Computed values

revPBE+D3 run on diantimony tritelluride (Sb2Te3) (R-3m) finished: Voigt–Reuss–Hill shear modulus = 21.09 GPa, VRH Young's modulus = 51.18 GPa, elastic stiffness constant C11 = 83.01 GPa, elastic stiffness constant C12 = 18.11 GPa, elastic stiffness constant C13 = 18.59 GPa, elastic stiffness constant C33 = 27.74 GPa; vs experimental value: shear modulus = 18 GPa (polycrystal, 300 K, resonant ultrasound), Young's modulus = 45 GPa (polycrystal, 300 K, resonant ultrasound)